First-principles data

## cubic BAs (F-43m), at 6 GPa
GGA-PBE results
bulk modulus: 156 GPa
observed: BAs (zinc blende, F-43m) at ambient pressure: bulk modulus 148 GPa

## ZnPb2STe2 (P-3m1, no. 164)
PET-OMAD-S (machine-learned potential) results
bulk modulus: 51 GPa

## layered RhLiO2, -0.8% uniaxial strain parallel to [11-20]
GGA-PBEsol results
bulk modulus: 132 GPa

## BiFeV (F-43m, no. 216)
PET-OMat-S (machine-learned potential) results
bulk modulus: 144 GPa

## GaAuLi2 (F-43m, no. 216)
DFT-LDA results
bulk modulus: 79 GPa

## half-Heusler ScPdSb (F-43m)
GGA-PBEsol results
bulk modulus: 112 GPa

## TiSiC2 (P3m1, no. 156)
PET-OMAD-S (machine-learned potential) results
bulk modulus: 180 GPa

## Rb4Br3F (Pm-3m, no. 221)
GGA-PBEsol results
bulk modulus: 15 GPa

## Al2CuCo (Fm-3m, no. 225)
DFT-LDA results
bulk modulus: 175 GPa

## Pd
GGA-PBEsol results
bulk modulus: 207 GPa
observed: bulk modulus 182 GPa (293 K)

## beta-brass (CuZn) (Pm-3m)
GGA-PBEsol results
bulk modulus: 136 GPa
observed: bulk modulus 116.1 GPa (298 K, adiabatic, from single-crystal elastic constants, ultrasonic)

## HfWN2 (P-6m2)
GGA-PBEsol results
bulk modulus: 321 GPa

## Al2AgTi (P4/mmm, no. 123)
r2SCAN meta-GGA results
bulk modulus: 119 GPa

## α-Zr, at a pressure of 4.5 GPa
GGA-PBEsol results
bulk modulus: 113 GPa
observed: Zr (hcp, P63/mmc) at ambient pressure: bulk modulus 95.3 GPa (298 K, self-consistent average of single-crystal elastic constants)

## LuBSe3 (R-3c)
PET-OMAD-S (machine-learned potential) results
bulk modulus: 57 GPa

## B2NAs (P-4m2)
GGA-PBEsol results
bulk modulus: 206 GPa

## VTaN2 (P-6m2, no. 187)
MACE-MPA-0 (machine-learned potential) results
bulk modulus: 256 GPa

## InGaAlP3 (P3m1)
PET-OMAD-S (machine-learned potential) results
bulk modulus: 74 GPa

## rhombohedral NbLiO3 (R3c, no. 161), at a pressure of 8 GPa
PET-OMAD-S (machine-learned potential) results
bulk modulus: 145 GPa
observed: NbLiO3 (trigonal, R3c) at ambient pressure: bulk modulus 117.38 GPa (single crystal, 298 K, Hill average of single-crystal constants, adiabatic, ultrasonic pulse)

## SrSn (Cmcm)
PET-OMAD-S (machine-learned potential) results
bulk modulus: 33 GPa

## TiNi2Ga (Fm-3m), on the lattice of TiNi2Sn
GGA-PBEsol results
bulk modulus: 105 GPa

## HfCo2Si2 (I4/mmm, no. 139)
PET-OMAD-S (machine-learned potential) results
bulk modulus: 189 GPa

## Zn2SSe (P-4m2, no. 115), biaxially strained by -3% in the (001) plane
GGA-PBEsol results
bulk modulus: 81 GPa

## Cu3In2YO6 (C2/m, no. 12)
GGA-PBEsol results
bulk modulus: 129 GPa